DFT results

At the HSEsol level, antifluorite Na2S [Fm-3m] shows a calculated minimum vertical band gap of 3.435 eV. According to MACE-MPA-0 (machine-learned potential), trigonal ordered Na<sub>0.5</sub>K<sub>0.5</sub>Se<sub>0.5</sub>S<sub>0.5</sub> [#156] has a formation energy of -0.8 eV atom⁻¹. According to DFT-PBEsol, Co2Pt8ZnCd [I4/mmm] has an average volume per atom of 14 Å^3/atom. At the DFT (LDA) level, orthorhombic tin disulfide [#72] (remark: without LO-TO splitting) shows a highest Γ-point phonon frequency of 388 cm^-1. As measured, SnS2 (P-3m1) has a highest zone-centre phonon of 339 cm⁻¹ (single crystal, room-temperature far-infrared reflectivity).